First-principles data

monoclinic HfZrGa<sub>2</sub> (C2, #5), (100) in-plane biaxial strain of -1.5% | PBEsol | atomic volume 18.0 Å3/atom
rhombohedral CoNi (R-3m, #166) | PBEsol | atomic volume 10.4 Å3/atom
HfSn2TiS8 (C2/m) | WC | atomic volume 22.1 Å3/atom
tetragonal Ti<sub>2</sub>CuAl<sub>2</sub> (I4mm, #107), (001) in-plane biaxial strain of -1% | PET-MAD-S 1.6 (machine-learned potential) | atomic volume 14.8 Å3/atom
orthorhombic InTaO<sub>4</sub> (Cmcm, #63), (001) in-plane biaxial strain of -2.4% | PBEsol | atomic volume 14.4 Å3/atom; vs experiment: unstrained InTaO4 (P2/c): volume 11.98 Å³/atom (diffraction)
monoclinic Sn<sub>4</sub>Zn<sub>2</sub>S<sub>3</sub>Se<sub>3</sub> (C2/m, #12), 6 GPa | MACE-MPA-0 (machine-learned potential) | atomic volume 21.4 Å3/atom
Ag4Tl4S6TeSe (P1), +1.2% uniaxial strain along [001] | PBEsol | atomic volume 26.4 Å3/atom
cubic Zr<sub>6</sub>CuSn (Pm-3, #200), +2% strain applied along the [111] axis | PBEsol | atomic volume 20.5 Å3/atom
tetragonal LaIrC<sub>2</sub> (P4<sub>1</sub>, #76) | r2SCAN | atomic volume 15.3 Å3/atom
Nb2Ni (Fmmm), Fmmm order | optPBE-vdW | atomic volume 15.7 Å3/atom
hexagonal FeWP<sub>2</sub> (P-6m2, #187) | r2SCAN | atomic volume 13.0 Å3/atom
tetragonal NbMn<sub>2</sub>Fe (P4/mmm, #123) | rVV10 | atomic volume 13.1 Å3/atom
KBa2BiO5 (Immm), -1% biaxial strain in the (010) plane | r2SCAN | atomic volume 18.6 Å3/atom
orthorhombic Mg<sub>3</sub>ZnSTeSe<sub>2</sub> (Amm2, #38) | vdW-DF2 | atomic volume 28.1 Å3/atom
orthorhombic BaGa<sub>6</sub> (Cmcm, #63) | HSE06 | atomic volume 22.3 Å3/atom
hexagonal Sr<sub>2</sub>Ag<sub>2</sub>PSb (P-6m2, #187), (10-10) in-plane biaxial strain of +4.5% | PBEsol | atomic volume 26.7 Å3/atom
tetragonal Co<sub>2</sub>PtFe<sub>4</sub> (I4mm, #107) | SevenNet-l3i5 (machine-learned potential) | atomic volume 12.3 Å3/atom
L12 PdCu<sub>3</sub> (Pm-3m, #221), -2% strain applied along the [111] axis | vdW-DF2 | atomic volume 14.1 Å3/atom; vs experiment: unstrained PdCu3 (Pm-3m): volume 12.56 Å³/atom (diffraction)
ScAuSn5 (P4/mmm) | PET-OMAD-S (machine-learned potential) | atomic volume 24.4 Å3/atom
Fe3In4 (C2/m), at 4 GPa | PBEsol | atomic volume 17.3 Å3/atom
tetragonal GeTe<sub>3</sub> (P4/mmm, #123) | MACE-MPA-0 (machine-learned potential) | atomic volume 30.1 Å3/atom
monoclinic Ga<sub>5</sub>N<sub>2</sub>Sb<sub>3</sub> (Cm, #8) | PET-MAD-S 1.6 (machine-learned potential) | atomic volume 20.4 Å3/atom
cubic CuCr<sub>4</sub>AlSe<sub>8</sub> (F-43m, #216), +1% strain applied along the [110] axis | PBEsol | atomic volume 20.0 Å3/atom
trigonal TiIrCuAl<sub>5</sub> (P3m1, #156) | PBEsol | atomic volume 15.3 Å3/atom
monoclinic MnFeCo<sub>2</sub>Pd<sub>6</sub> (P2<sub>1</sub>/m, #11) | r2SCAN | atomic volume 14.1 Å3/atom
tetragonal AgInSb (I4mm, #107) | MACE-MPA-0 (machine-learned potential) | atomic volume 24.1 Å3/atom
tetragonal Mg<sub>2</sub>SiTe<sub>4</sub> (I-42m, #121) | PBEsol | atomic volume 33.4 Å3/atom
tetragonal Ga<sub>5</sub>AsSb<sub>4</sub> (I-4, #82) | MACE-MPA-0 (machine-learned potential) | atomic volume 28.5 Å3/atom
Fe3Co4Pd3 (P3m1) | r2SCAN | atomic volume 12.6 Å3/atom
trigonal In<sub>3</sub>BP<sub>3</sub>As (P3m1, #156) | r2SCAN | atomic volume 22.9 Å3/atom
tetragonal TiTa<sub>3</sub>Nb<sub>2</sub>Ru<sub>6</sub> (P4mm, #99) | SevenNet-l3i5 (machine-learned potential) | atomic volume 16.1 Å3/atom
tetragonal Ta<sub>2</sub>CoZn (P4/mmm, #123) | rMS-RPBEl | atomic volume 14.8 Å3/atom